intermetallic HfRhPb (space group Pnma), +1.5% strain along the [100] axis, no transverse cell relaxation | DFT-PBEsol | calculated band gap: 0.0 eV
Sb$_{2}$Se$_{2}$Te (space group R$\bar{3}$m), uniaxially strained by -1% along [0001] | HSE06+D3 | calculated band gap: 0.8 eV
Pt2Al3 (space group P-3m1), -2% uniaxial strain along [11-20] | hybrid DFT (HSE06) | calculated band gap: 0.0 eV
lead mercury selenide (Pb$_{5}$HgSe$_{6}$) (space group C2/m), +1.5% equibiaxial strain in (001) | hybrid DFT (HSE06) | calculated band gap: 0.7 eV
L10 MnPt | DFT (LDA) | calculated band gap: 0.0 eV [experimental value: band gap 0 eV (metallic, no gap)]
intermetallic Sr$_{2}$AuZn (space group P2$_{1}$/m), -1.5% equibiaxial strain in (001) | DFT (r2SCAN) | calculated band gap: 0.0 eV
titanium tantalum cobalt germanide (Ti$_{3}$TaCo$_{4}$Ge$_{4}$) (space group Pmm2) | DFT (LDA) | calculated band gap: 0.0 eV
scheelite-type barium tungstate (space group I4$_{1}$/a), +1% equibiaxial strain in (100) | hybrid DFT (HSE06) | calculated band gap: 6.3 eV